Computed values

PrCoSi (P4/nmm, no. 129) was studied in HISS (remark: doubtful: the cells may be in different spin or electronic states, so their differences needn't come from the stated change), where its net spin moment equals 0.72 μB/atom.
Fe2Co2Pd3 (R3m) was studied in HSE06, where its net spin moment equals 1.65 μB/atom.
Within OFR2, Mn3AlB4 (Pmmm) is found to have a net spin moment of 0.29 μB/atom.
Within r2SCAN+D3(BJ), Mo$_2$NbVSe$_8$ (Pmm2, no. 25) is found to have a net spin moment of 0.12 μB/atom.
Within HSE06, CaCo$_2$O$_3$ (Cmmm, no. 65) (remark: doubtful: the run may have ended in a false, metastable or unconverged electronic or spin state) is found to have a net spin moment of 0.60 μB/atom.
LiSmAu$_2$P$_2$ (P-3m1, no. 164) was studied in WC, where its net spin moment equals 0.89 μB/atom.
Within GGA-PBEsol, Mn$_2$Pb$_3$Se$_3$Te$_2$ (R-3m, no. 166) is found to have a net spin moment of 1.00 μB/atom.
VPd$_5$Si (P4/mmm, no. 123) was studied in LDA, where its net spin moment equals 0.19 μB/atom.
titanium(III) phosphide (TiP) (I4$_1$md, no. 109) was studied in r²SCAN, where its net spin moment equals 0.38 μB/atom.
UPdSb$_2$ (P4/nmm, no. 129) (+3% biaxial strain parallel to (001), zero out-of-plane strain) was studied in r²SCAN, where its net spin moment equals 0.00 μB/atom.
Within HSE06, Ru4Co4Si3Ge (Pm) is found to have a net spin moment of 0.56 μB/atom.
NpSi (P2$_1$/m, no. 11) (+3% (100) biaxial strain) was studied in MS-B86bl, where its net spin moment equals 0.00 μB/atom.
Sn$_2$MnSe$_3$S$_3$ (Cm, no. 8) (+0.5% (001) biaxial strain) was studied in HISS, where its net spin moment equals 0.33 μB/atom.
Within GAM, NbCo$_3$Ni$_2$ (P4/mmm, no. 123) is found to have a net spin moment of 1.04 μB/atom.
Within GGA-PBEsol, TaNb$_2$Co$_8$Al (R3m, no. 160) (alternating spin-up and spin-down (11-20) planes) (remark: doubtful) is found to have a net spin moment of 0.01 μB/atom.
Within GGA-PBEsol, Ti$_4$Co$_5$Al (P4/mmm, no. 123) is found to have a net spin moment of 0.18 μB/atom.
WMnFeZn (F-43m, no. 216) was studied in WC, where its net spin moment equals 0.22 μB/atom.
MgMnMo2O8 (P2) (+1% biaxial strain in the (010) plane) was studied in mTASK, where its net spin moment equals 0.42 μB/atom.
B2 MnPd (Pm-3m) (-1% biaxial strain in the (111) plane) was studied in r²SCAN (remark: not the ground state), where its net spin moment equals 2.28 μB/atom.
Within GGA-PBEsol, lithium hexafluoromolybdate(IV) (Li$_2$MoF$_6$) (P312, no. 149) (-1% (0001) biaxial strain) is found to have a net spin moment of 0.22 μB/atom.
Within HSE12s, RbCuMnTe$_2$ (I-4m2, no. 119) (+2.4% [001] uniaxial strain) is found to have a net spin moment of 1.00 μB/atom.
Within GGA-PBEsol, Sr$_3$HfTiMnO$_9$ (P3m1, no. 156) (at the lattice parameters of Ba$_3$HfTiMnO$_9$) is found to have a net spin moment of 0.20 μB/atom.
BaEr$_2$PdO$_5$ (Immm, no. 71) was studied in r²SCAN, where its net spin moment equals 0.74 μB/atom.
Within r2SCAN-L, Fe$_4$Ni$_2$CdGa (P-4m2, no. 115) is found to have a net spin moment of 1.31 μB/atom.
Within MGGAC, Co5Si (Cmmm) (spins alternating (100) planes) is found to have a net spin moment of 0.00 μB/atom.
Within PBEsol+SOC, Ti3Cu4 (I4/mmm) (-1.2% biaxial strain in the (001) plane) is found to have a net spin moment of 0.06 μB/atom.
NiGaSi$_2$O$_6$ (R3, no. 146) (R3 ordering, 23% unlike pairs) was studied in GGA-PBEsol (remark: doubtful: the cell isn't fully relaxed), where its net spin moment equals 0.15 μB/atom.
Mn3Ge (I4/mmm) was studied in GGA-PBEsol, where its net spin moment equals 0.23 μB/atom. Experimentally, it has a saturation moment per atom of 0.23 μB (D0_22, 298 K, composition Mn3.4Ge).
Co$_5$AlSi$_4$ (P4/mmm, no. 123) was studied in HSE06, where its net spin moment equals 0.42 μB/atom.
Ca2CrSbO6 (C2/m) was studied in HSE06, where its net spin moment equals 0.30 μB/atom. As measured, Ca2CrSbO6 (P21/c) has a saturation moment per atom of 0.236 μB (powder, 5 K, magnetometry).
Within GGA-PBEsol, Ca$_2$Co$_3$As$_4$ (P4mm, no. 99) is found to have a net spin moment of 0.08 μB/atom.
Fe6GaTl (P4/mmm) (-0.75% biaxial strain in the (001) plane) was studied in GGA-PBEsol, where its net spin moment equals 1.75 μB/atom.